Compound; Space group; System; Functional; Remark; Result; experimental value
cubic GaN; -; under an applied pressure of 2 GPa; PBE; -; volume 11.7 Å³/atom; GaN (P63mc) at ambient pressure: volume 11.52 Å³/atom (diffraction)
ordered Ga0.25Al0.75N; No. 6; -; PBE; -; hole mass (harmonic mean over directions) 0.660 m_e; -
WMo; R-3m; -; LDA; -; volume 15.6 Å³/atom; -
HfZrN2; P4/mmm; -; r2SCAN; without LO-TO splitting; highest zone-center phonon 516 cm-1; -
Zr3Co2Ge3; No. 63; -; PBE; -; magnetic moment 0.09 μB/atom; -
NaSnP; No. 186; +1% (10-10) biaxial strain; PET-OMAD-S (machine-learned potential); -; volume 25.4 Å³/atom; -
Sn2Ge2SeTe3; No. 8; uniaxially strained by -1% along [001]; PBE; -; "longest distance from Ge to its first shell of neighbours 3.310 Å; mean transverse strain 0.204 %"; -
GdGa2AlO6; No. 146; uniaxially strained by +1.5% along [0001]; HSE06; -; largest spin moment on one atom 6.844 μB; -